Computed values

Compound & Method & Remark & Index of refraction (n) & Linear birefringence & measured \\
\hline
scheelite-type NaIO4 & r2SCAN & of the electrons alone, at long wavelengths & 1.73 & 0.0482 & refractive index 1.743 (powder, at 589 nm, along c, grain immersion in white light) \\